First-principles data

| compound | symmetry | system | functional | remark | calculated E_gap [eV] | experiment |
|---|---|---|---|---|---|---|
| AgLiSe | P4/mmm | on the lattice of InLiSe | WC | - | 0.00 | - |
| Al2B2N3As | Pmm2 | at 8 GPa | rev-vdW-DF2 | - | 0.24 | - |
| Hf3ZrS5Se3 | Pm | +4.5% uniaxial strain along [100], other dimensions held | PBE+D3(BJ) | - | 0.57 | - |
| trigonal Se | - | -2% biaxial strain in the (11-20) plane | PBE | - | 0.56 | unstrained Se (P3121): band gap 1.86 eV |
| Nb2CoAlS2 | Pm | -1.5% uniaxial strain along [100] | PBE | - | 0.00 | - |
| WSSe | P-6m2 | - | GW (G₀W₀@PBEsol) | - | 1.18 | WSSe (P3m1): optical gap 1.89 eV (film, 1 layer, 4 K, reflectance contrast and photoluminescence) |
| ordered W0.75Mo0.25O3 | I4mm | -1% biaxial strain in the (001) plane | PW91 | - | 0.28 | - |
| PbZn5S3Se3 | Cm | - | r²SCAN0 | - | 2.79 | - |
| BaSrTi2O6 | Pm | +2.4% biaxial strain in the (100) plane | PBEsol | - | 1.82 | Ba0.5Sr0.5TiO3 (alloy, Pm-3m): optical gap 3.2 eV (film, spin-coated at 8000 rpm on Si, annealed at 850 C, Tauc plot from reflectance) |
| wurtzite GaAs | - | - | PBE0@PBE | - | 1.87 | GaAs (zincblende, F-43m): band gap 1.42 eV (298 K) |
| VTiCN | R3m | -1.2% uniaxial strain along [0001] | r2SCAN | - | 0.00 | - |
| In2Al2P3Sb | Amm2 | - | vdW-DF-cx | doubtful: so small a gap may close between the k-points | 0.08 | - |
| B31 NiSi | - | - | LDA (VWN) | - | 0.00 | band gap 0 eV (metallic, no gap) |
| KLaHf2O6 | P4/mmm | - | HSE06 | - | 4.91 | - |
| BiSbTe3 | P3m1 | at 2 GPa | HSE06@PBE | - | 0.36 | - |
| Sr4PtO6 | R-3c | +2% uniaxial strain along [1-100] | BLYP | - | 2.25 | - |
| CdSc2O4 | Fd-3m | - | SCAN | - | 3.21 | - |
| monoclinic K2SnCl6 | - | - | PBE | - | 2.91 | - |
| Ba2ZrTiS6 | P-3m1 | -2.4% biaxial strain in the (11-20) plane | PBE0 | - | 0.87 | - |
| LaNbS4 | Cm | at 0.5 GPa | PBE | - | 0.00 | - |
| Li7TaO6 | R3 | +1.5% uniaxial strain along [1-100] | PBEsol | - | 4.41 | - |
| Nb2Se5 | I4/mmm | at 2 GPa | GFN1-xTB (tight binding) | doubtful: it relaxed to a cell whose proportions differ from the given one's by over 8% | 0.00 | - |
| body-centered cubic Pb | - | - | LAK | - | 0.00 | Pb (phase not stated): band gap 0 eV (a metal, no gap) |
| Na2Cu2SeTe | P4mm | - | HSE06 | - | 1.26 | - |